Computed values

Compound	Symmetry	expt.	Functional	Volume [Å³/atom]
SrYAlTiO6	Pc	-	MS2	10.9
MgNiB4	Cmmm	-	r²SCAN	8.6
TlAu2ScCl6	C2/m	-	HSEsol	31.9
CuCr2Te4	Fd-3m	-	r²SCAN	25.1
Mg4CuAg3Sb4	I-4c2	-	r2SCAN+rVV10	21.4
GaSe2	Pnnm	-	vdW-DF-cx	24.9
K5CuO2(O2)	Cc	-	r2SCAN+U	21.4
SnAs2S2	R-3m	-	r2SCAN+rVV10	24.3
Cs6SBr	C2/m	-	optB86b-vdW	71.7
Pb3Bi2Te6	Cmcm	-	r2SCAN+rVV10	34.4
B2AsP	P-4m2	-	r²SCAN	12.6
PbCoGeO4	P21	-	r2SCAN+U	15.2
MoRe3B4	P3m1	-	r²SCAN	10.8
Ti3Nb2N4	P-3m1	-	r²SCAN	10.8
Y2AgSi3	P-6m2	-	r²SCAN	19.9
Hg2WO4	C2/c	-	r2SCAN+U	16.4
A15 Mo3Ir	-	-	r²SCAN	15.3
RbZn2Sb2	Pnma	-	r²SCAN	28.2
fcc Ga	-	Ga (Cmcm): volume 18.63 Å³/atom (220 K, diffraction)	r2SCAN+rVV10	17.6
LiCuFeSnS4	I-4	-	r2SCAN+U	20.7